Calculated properties

compound  symmetry  theory  remark  result  expt.
CrZrN<sub>2</sub>  P-6m2  SevenNet-0 (machine-learned potential)  not the ground state  bulk modulus B<sub>0</sub> 203 GPa  -
Mn3V2O8  Cmce  r2SCAN meta-GGA  -  highest spin magnetic moment among all atomic sites 4.460 μB  ordered moment 3.9 μB (for Mn, 3.04 K, neutron powder diffraction)